With r2SCAN, we obtain for Ge5In2Sn3Sr4Zn6 [Fmm2] a mass per unit volume of 6.073 g/cm³, a mean distance to the closest neighbouring atom of 2.778 angstrom, a lattice parameter a of 9.163 angstrom, a lattice constant b of 9.275 angstrom, a c of 21.77 angstrom and an average distance from the Zn site to its first coordination shell of 2.749 angstrom.
Calculations on TlSbF6 [R-3] with PET-MAD-S 1.6 (machine-learned potential) yield a lowest zone-center optical phonon frequency (negative if imaginary) of 45.53 cm-1.
With HSE06, we obtain for BePbSe3Sn [I4mm] a calculated direct band gap of 0.907 eV.
With HSE06+D3, we obtain for SiSe2 (silicon(IV) selenide) [P-3m1] (+2.25% biaxial strain in the (0001) plane, other dimensions held) a mean distance to the closest neighbouring atom of 2.471 angstrom, a distance from selenium to the closest atom in its first coordination shell of 2.471 angstrom and a longest Se bond length in the first coordination shell of 2.471 angstrom.
With HSE06, we obtain for Rb8AgAuBr6 [Immm] (on the lattice of Cs8AgAuBr6) a mean distance to the closest neighbouring atom of 3.671 angstrom and a mean distance d_avg of the 6 nearest atoms from the Rb site of 3.710 angstrom.
Calculations on N5Nb2Ta2V [P-6m2] (-1.5% biaxial strain in the (0001) plane) with PBEsol yield a V/N of 10.0 Å³ per atom.
Calculations on K3NaAg2SbBi [P1] with LDA (remark: doubtful: it includes the strain energy of another functional's geometry) yield an E_f of -0.30 eV atom⁻¹.
Calculations on Fe2N (diiron nitride) [P-3m1] with SCAN yield a density of states N(E) averaged over approximately EF ± 0.2 eV of 0.691 states/eV per atom, a mean magnitude of the group velocity on the Fermi surface of 3.486 10⁵ m/s, a spin polarization P close to the Fermi level of -18.86 % and a maximum local spin moment of 2.334 μB. Experiment gives Fe2N (Pbcn) an ordered moment of 0.06 μB (for Fe, average moment per Fe).
With LDA, we obtain for Ga6Se5S [P3m1] a directional harmonic mean hole mass ⟨1/mh*⟩⁻¹ of 0.238 mₑ.
With vdW-DF-C09, we obtain for C4Cl3CoO4Pb [R3] a V/N of 18.1 Å³ per atom.
With PET-MAD-S 1.6 (machine-learned potential), we obtain for K9NTe3 [Pm-3m] a lowest zone-center optical phonon frequency (negative if imaginary) of 49.27 cm-1.
Calculations on CrAs2 [Cmc21] with HSE06 (remark: doubtful: it includes the strain energy of another functional's geometry) yield an E − E(C2/m) of -13.82 meV/atom.
With r2SCAN, we obtain for BMg2Pd6 [Fm-3m] (+1.5% uniaxial strain along [110]) a calculated VBM–CBM gap of 0.00 eV.
With r2SCAN, we obtain for epsilon-titanium(II) oxide a lattice parameter a of 4.988 angstrom, a c of 2.875 angstrom, a mass per unit volume of 5.136 g/cm³, a mean distance to the closest neighbouring atom of 2.012 angstrom and a minimum distance from Ti to any other atom of 1.968 angstrom. In experiments on it, a = 4.994, c = 2.877 Å (single crystal, X-ray diffraction). In experiments on TiO (phase not stated), the density is 4.9 g/cm³.
Calculations on C6Cl4O2 [P21/c] (at 3 GPa) with r²SCAN+D3(BJ) yield a longest C bond length in the first coordination shell of 1.478 angstrom and a relative volume change of -13.33 %.
With PET-MAD-S 1.6 (machine-learned potential), we obtain for Cd3S2Se4Zn3 [P3m1] a single-crystal elastic constant C44 of 17.14 GPa, a Poisson's ratio from the Hill-averaged bulk and shear moduli of 0.339, a vL (polycrystal) of 4.077 km/s, an aggregate shear-wave velocity VS of 2.013 km/s and a θD^el of 231.3 K.
With BEEF-vdW, we obtain for Al3Cu2Rh [P-3m1] a K0 of 139 GPa.
Calculations on AlNV3 [Cmcm] with r2SCAN yield an E_f of -0.73 eV atom⁻¹.
Calculations on Ta5W4Mo [P4/mmm] with r²SCAN+rVV10 yield a V/N of 16.6 Å³ per atom.
Calculations on Ag2SSe2Sn [Cmc21] (+1.12% shear strain between [010] and [100]) with r2SCAN yield a strain-induced change in total energy of 0.118 meV/atom and a τ_shear of 0.127 GPa.
With LDA, we obtain for C6H2B2Cl2O4 [P-1] an electron effective mass m* of 1.75 mₑ.
Calculations on MgS7SeZn7 [P3m1] with PBEsol yield a V/N of 20.0 Å³ per atom.
Calculations on Bi2LuY [P4/mmm] (on the lattice of YUBi2) with r2SCAN yield a lowest zone-center optical phonon frequency (negative if imaginary) of 45.10 cm-1.
With PET-OMat-S (machine-learned potential), we obtain for Nb11Ti [Immm] (at 8 GPa) a V/N of 17.4 Å³ per atom.
With r²SCAN+D3(BJ), we obtain for CrIrTe [Cmcm] (at 4 GPa) a longest Cr bond length in the first coordination shell of 2.742 angstrom and a relative volume change of -6.199 %.
With r2SCAN, we obtain for Pb5S3Se2SnTe [Cm] a lattice parameter a of 22.50 angstrom, a lattice constant b of 4.315 angstrom, a c of 7.549 angstrom, a mass per unit volume of 7.370 g/cm³, a mean distance to the closest neighbouring atom of 2.923 angstrom and a ∠(a, c) of the conventional cell of 109.2 deg.
With r2SCAN, we obtain for TiCr2AlC2 [P63/mmc] a density of states N(E) averaged over approximately EF ± 0.4 eV of 0.509 states/eV per atom, a spin polarization P close to the Fermi level of 31.29 % and a maximum local spin moment of 1.571 μB.
With r2SCAN, we obtain for CdHg3Mg2O6 [C2/m] a directional harmonic mean hole mass ⟨1/mh*⟩⁻¹ of 1.630 mₑ, an arithmetic mean of the Voigt and Reuss shear moduli of 23.39 GPa, an isotropic Young's modulus in the Voigt–Reuss–Hill (VRH) scheme of 65.16 GPa, a Poisson's ratio from the Hill-averaged bulk and shear moduli of 0.393 and a vL (polycrystal) of 3.990 km/s.
With MS1, we obtain for AgAuMg2O4 [Cmmm] a density of states N(E) averaged over approximately EF ± 0.2 eV of 0.375 states/eV per atom.
Calculations on Mg2O6PY [R3] with LDA yield an E_f of -3.04 eV atom⁻¹.
With optPBE-vdW, we obtain for Ga2Mg2O2Se3 [P-3m1] (remark: without LO-TO splitting) a highest-frequency Γ mode without LO–TO splitting of 677 cm-1.
Calculations on Ca2Ir2In [Immm] with r2SCAN yield a mass per unit volume of 8.709 g/cm³, a mean distance to the closest neighbouring atom of 2.769 angstrom, a lattice parameter a of 4.304 angstrom, a lattice constant b of 5.840 angstrom, a c of 8.792 angstrom and a mean distance d_avg of the 4 nearest atoms from the In site of 2.725 angstrom.